Computed values

[time-dependent r2SCAN] RuMoB4 (P-6m2): energy of the dominant peak in the electron energy-loss spectrum from time-dependent DFT = 25.9 eV
[r2SCAN] Mn5Zn6Ge3N14 (P3): largest atom-resolved magnetic moment = 3.51 μB, magnetization = 0.00 T, absolute spin polarisation at the Fermi level = 0.00 %, FM stabilisation energy against the most favourable competing order = -40 meV per magnetic atom
[r2SCAN] ScTiTaMoC4 (P-6m2): magnetic moment per atom = 0.00 μB per atom
[r2SCAN+rVV10] BeZnTe2 (P-4m2), temperature: 300: r2SCAN Boltzmann-transport lattice thermal conductivity κl along the best-conducting direction at 300 K = 22.66 W m-1 K-1, direction-averaged phonon thermal conductivity of the isotopically pure crystal at 300 K from the Boltzmann transport equation with r2SCAN = 23.42 W m-1 K-1, τ_4ph⁻¹/τ_tot⁻¹ for heat-carrying modes (r2SCAN-BTE, T = 300 K) = 11.6 %, Λ50 at 300 K (phonon BTE, r2SCAN) = 119.8 nm, r2SCAN phonon thermal conductivity in the a direction at 300 K from Boltzmann transport theory = 22.66 W m-1 K-1, lattice contribution to the thermal conductivity along b at 300 K (Boltzmann transport, r2SCAN meta-GGA) = 22.66 W m-1 K-1
[r2SCAN, from the elastic constants] AlS (P2/m): longitudinal sound velocity vl (polycrystalline average) = 4.80 km s⁻¹, polycrystalline transverse sound velocity = 2.55 km s⁻¹, elastic Debye temperature = 243 K
[r2SCAN+D4] Ga2TeSe (P63mc): calculated smallest direct gap = 0.91 eV; vs expt.: GaTe0.5Se0.5 (alloy, monoclinic, C2/m): band gap 1.8 eV (nanostructure, photoluminescence)
[Boltzmann equation in r2SCAN+rVV10] MgCd4S5 (I-4): wave-like tunneling fraction of the lattice thermal conductivity at 300 K from the Boltzmann transport equation with r2SCAN = 1.43 %, max-to-min anisotropy ratio of the phonon thermal conductivity at 300 K from r²SCAN BTE calculations = 1.26, minimum over directions of the lattice thermal conductivity κl at 300 K from r2SCAN Boltzmann transport = 5.81 W m-1 K-1, mode-averaged phonon linewidth normalized by frequency at 300 K in r2SCAN with van der Waals corrections = 1.2 %, Tr(κL)/3 at 300 K from DFT (r2SCAN) and the Boltzmann transport equation = 6.81 W m-1 K-1
[r2SCAN+rVV10] SnCdCs2Te4 (Fddd), temperature: 300: lattice thermal conductivity along the c axis at 300 K (BTE, r2SCAN) = 0.26 W m-1 K-1
[r2SCAN] YI2 (R3m): magnetic moment per atom = 0.00 μB per atom
[r2SCAN] IrScTe3 (Pna21), spin polarisation off: enthalpy of formation = -0.65 eV/atom
[r2SCAN] Ta2Nb2V7Ge (R-3m): enthalpy of formation = -0.19 eV/atom
[r2SCAN] SrBaSi4 (P-3m1): energy width of the hyperbolic regime = 0.00 eV, chroma C* = 2, L* = 70, a* value = 1, b* = 2, minimum principal-axis plasma energy ħω_p,min = 2.46 eV
[r2SCAN+rVV10] In6Cu3TlSiTe13 (P1): shear modulus = 14 GPa, Young's modulus of elasticity = 36 GPa
[r2SCAN+U, at 0 K, by one route] LiNbO3-type TiMgO3: spontaneous electric polarisation (Ps) = 105.4 μC/cm²
[r2SCAN] pyrochlore Y2Ge2O7: theoretical density = 5.93 g/cc, formation energy ΔEcp relative to the most competing phases = -48 meV/atom, cohesive energy (E_coh) = 6.12 eV/atom
[r2SCAN] SnHfO4 (P-421m): theoretical density = 8.09 g/cc, cohesive energy (E_coh) = 6.28 eV/atom